Calculated properties

Within AK13, Pd_Cu in CuSiO₃ (space group Pmma) (substitution level 1/6) (remark: not the ground state) is found to have a total magnetic moment per cell of 5 μB and a largest on-site spin moment of 0.693 μB.
YZrB4 (space group P6/mmm) was studied in HSEsol, where its near-Fermi-level density of states (DOS, window half-width ≈ 0.2 eV) equals 0.190 states/eV per atom.
The (001) surface of CuTeSe (space group P2₁3) (film 12.6 angstroms in thickness) was studied in DFT-r2SCAN, where its calculated energy gap equals 0.00 eV. As measured, bulk CuTeSe (phase not stated) has a band gap of 0 eV (a metal, no gap).
GaAlNSb (space group Cc) was studied in DFT (LDA) (remark: doubtful), where its hole eff. mass (directional harmonic avg.) equals 1.507 m₀.
Within DFT-HSE06, the (110) surface of Ti₂Pd₃ (space group Cmcm) (film 17.8 angstroms in thickness) is found to have a calculated energy gap of 0.00 eV.
Within DFT-PBEsol, a (001) surface slab of CdHfF₆ (ca. 8 Å thick, outermost fluorine exchanged for bromine) is found to have a valence band maximum below the vacuum level of 7.70 eV.
Within r²SCAN+D3(BJ), Cd_In in ScZn₃InO₆ (space group R3m) (substitution level 1/4) is found to have a total magnetic moment per cell of 0.999 μB and a largest on-site spin moment of 0.137 μB.
Re substituting for Si in chalcopyrite CdSiAs2 (space group I-42d) (1 in 8) was studied in DFT-PBEsol, where its calculated largest Eg near the Fermi energy equals 0.340 eV and its calculated highest occupied to lowest unoccupied eigenvalue gap equals 0.000 eV. Measurements on undoped CdSiAs2 (I-42d) find a band gap of 1.55 eV.
The (010) surface of SrVO3 (space group P21/m) (5.9 Å film) was studied in HSEsol, where its largest on-site spin moment equals 0.800 μB.
Within DFT-HSE06, the (110) surface of CrIrAl₂ (space group Fm3̄m) (film 6.4 angstroms in thickness) (remark: doubtful: it includes the strain energy of another functional's geometry) is found to have a surface energy per unit area of 1.76 J/m².
W substituting for Pb in rock-salt PbTe (space group Fm-3m) (1 in 16) was studied in mTASK, where its total magnetic moment per cell equals 4 μB and its largest on-site spin moment equals 2.860 μB.
MnSb2 (space group Pa-3) was studied in DFT-HSE06 (remark: doubtful: it includes the strain energy of another functional's geometry), where its formation energy from the elements equals 0.01 eV/atom.
Within DFT-HSE06, neutral Cᵢ in Au₉Ag₂Sn (space group P4/mmm) (simulation box of 24 atoms) is found to have a near-Fermi-level density of states (DOS, window half-width ≈ 0.4 eV) of 0.259 states/eV per atom.
Within r²SCAN+SOC, Au substituting for Mg (14-fold site) in Mg3Ag4Al (space group I4/mmm) (16.7% Au) is found to have a near-Fermi-level density of states (DOS, window half-width ≈ 0.4 eV) of 0.258 states/eV per atom.
Within DFT (LDA), the (112̄0) surface of Ti₃AgS₆ (space group R3̄) (film 5.8 angstroms in thickness) is found to have a near-Fermi-level density of states (DOS, window half-width ≈ 0.2 eV) of 0.886 states/eV per atom.
FeCo₄Pd₅PtCu (space group Pm) was studied in DFT-r2SCAN, where its near-Fermi-level density of states (DOS, window half-width ≈ 0.4 eV) equals 0.720 states/eV per atom, its spin polarization ratio near the Fermi energy equals -62.11 %, its largest on-site spin moment equals 3.367 μB and its ΔE_mix vs. Pmm2 FeCo₄Pt₆Cu and Pmm2 FeCo₄Pd₆Cu equals -7.416 meV per atom.
Within DFT-HSE06, Pd₃AgSe₆ (space group R3) (remark: doubtful) is found to have a near-Fermi-level density of states (DOS, window half-width ≈ 0.4 eV) of 0.333 states/eV per atom.
La4H8Br3Cl (space group Pm) was studied in BEEF-vdW, where its hole eff. mass (directional harmonic avg.) equals 0.702 m₀ and its ΔE_mix vs. R3̄m LaH₂Br and R3̄m LaH₂Cl equals 0.585 meV per atom.
Neutral V_Ga in SrZnGa (space group Imm2) (24-atom supercell, elemental reference states) was studied in DFT-r2SCAN, where its E_form equals 1.60 eV.
A neutral Te vacancy in RbSbTe2 (space group R-3m) (28-atom cell, from the pure elements) was studied in PET-MAD-S 1.6+D3(BJ) (machine-learned potential), where its E_form equals 2.22 eV.
Within DFT-HSE06, the (001) surface of CsAu₂F₇ (space group C2/c) (film 9.4 angstroms in thickness) is found to have a valence band maximum below the vacuum level of 9.22 eV.
Within DFT-r2SCAN, the (112̄0) surface of Co₂PdNi (space group P6̄m2) (film 3.8 angstroms in thickness) is found to have an average nearest-neighbour interatomic distance of 2.375 Å, a distance between the top and bottom atomic planes of the slab of 2.831 Å and a shortest interatomic contact of 2.209 Å.
Within WC, Ge₃Sn₄Si (space group I4̄2m) (remark: doubtful: it includes the strain energy of another functional's geometry) is found to have a ΔE_mix vs. I4̄2m Ge₃Si₅ and I4̄2m Ge₃Sn₅ of 24.38 meV per atom.
Within rVV10, Al_Pd in PdNb₂S₄Se₂ (space group C2/m) (substitution level 1/5) is found to have a substitutional energy of -0.57 eV.